Simulation summary

tetragonal AgCu2SbS4 (I-42m); PBEsol; V/N: 20.2 Å^3/atom
tetragonal YGaN2 (P-4m2); PBEsol; V/N: 14.5 Å^3/atom
orthorhombic Al4CO4 (Cmc21), ε_[001] = +1.5%, uniaxial; r2SCAN; V/N: 12.5 Å^3/atom; vs observed: unstrained Al4CO4 (Cmc21): volume = 12.46 Å³/atom (diffraction)
AlAsSiSe (P3m1), -1% uniaxial strain along [11-20]; rVV10; total energy per atom referenced to zero strain: 0.731 meV atom⁻¹; uniaxial stress σ (positive in tension): -0.974 GPa
monoclinic Ca2MgN2 (C2/m), +1% isotropic strain within the (001) plane; MACE-MPA-0 (machine-learned potential); lowest Γ-point phonon frequency excluding acoustic modes (imaginary reported as negative): 138.5 cm-1
tetragonal Sc2RuNi (P4/mmm); AM05; calculated band gap: 0.00 eV
cubic Cs2RbWCl6 (Fm-3m); PET-MAD-S 1.6 (machine-learned potential) (remark: without LO-TO splitting); highest-frequency Γ mode without LO–TO splitting: 340 cm-1
rhombohedral ordered AlP0.5Sb0.5 (R3m), ε_[0001] = +1.5%, uniaxial; MACE-MPA-0 (machine-learned potential); lowest Γ-point phonon frequency excluding acoustic modes (imaginary reported as negative): 48.41 cm-1
Hf6PtAl2 (P-62m), -2% biaxial strain in the (11-20) plane; r2SCAN (remark: without LO-TO splitting); highest-frequency Γ mode without LO–TO splitting: 334 cm-1
rhombohedral Cd2Al2O5 (R3m); PBEsol; lowest Γ-point phonon frequency excluding acoustic modes (imaginary reported as negative): 48.59 cm-1
RbOsF6 (R-3); r2SCAN+SOC; calculated band gap: 1.76 eV
tetragonal FeMn4Ge3 (P4/mmm); HSEsol; calculated band gap: 0.00 eV
rhombohedral Ga2NP (R3m), +3% isotropic strain within the (0001) plane; r2SCAN; cell length a: 3.630 Å; c-axis lattice parameter: 34.32 Å; mass density: 4.691 g/cc; average nearest-neighbour interatomic distance: 2.097 Å; minimum distance from P to its nearest neighbors: 2.278 Å; longest P bond length in the first coordination shell: 2.344 Å
Cu3Au-type MnPt3, -1.6% isotropic strain within the (110) plane; WC; density of states within about 0.2 eV of the Fermi energy: 0.809 states/eV per atom; ⟨v_F⟩: 4.060 10⁵ m/s; spin polarization near the Fermi level: 27.03 %; largest single-site spin moment (m_max): 3.738 μ_B; vs observed: unstrained MnPt3 (Pm-3m): ordered moment = 3.6 μB (for Mn, 77 K, neutron diffraction with magnetization)
La3As2Sb (P-3m1); HSE06; V/N: 31.2 Å^3/atom
rhombohedral ordered ZnSe0.8Te0.2 (R3m); HSE06; calculated band gap: 1.41 eV
triclinic Ba2LaRuO6 (P-1); HSE06 (remark: not the ground state); magnetization M: 0.30 μ_B/atom
Cs3Br2I (P-3m1); PBEsol; V/N: 49.5 Å^3/atom
orthorhombic Ga2InAsSb2 (Imm2), ε_[001] = +4.5%, uniaxial; r2SCAN; calculated band gap: 0.00 eV
B2 CoGa (Pm-3m), +4.5% [001]/[110] shear strain; r2SCAN; lowest Γ-point phonon frequency excluding acoustic modes (imaginary reported as negative): 217.6 cm-1
orthorhombic InAl4P3As2 (Imm2), -1.2% isotropic strain within the (001) plane; HSE06; longest Al bond length in the first coordination shell: 2.452 Å; ε_zz (z normal to the (001) plane): 1.175 %
tetragonal CsRbH2Br4 (I422); HSE06; formation energy: -1.16 eV atom⁻¹
orthorhombic Lu4S3O4 (Amm2); PBEsol; V/N: 15.5 Å^3/atom
trigonal ZrSnS2Te2 (P3m1), ε_[11-20] = +0.75%, uniaxial; HSE06+D3(BJ); V/N: 25.3 Å^3/atom